At the vdW-DF3-opt1 level, CsI3 (space group #166) shows a computed direct band gap of 1.749 eV. In the lab, CsI3 (Pnma) shows a band gap of 1.79 eV (single crystal).
According to r²SCAN0, Ga4Al3NAs6 (space group #160) has a computed direct band gap of 1.283 eV.
According to HSEsol, RhBr3 (space group #12) (at 1 GPa) has a computed direct band gap of 2.609 eV.
At the EV93 level, MgGa2GeO6 (space group R3) shows a computed direct band gap of 3.705 eV.